PbU2Se5 (P21/c): theory against experiment

Volume. In the lab it is 25.70 Å³/atom (diffraction). Calculations give 25.93 Å³/atom with r²SCAN+rVV10.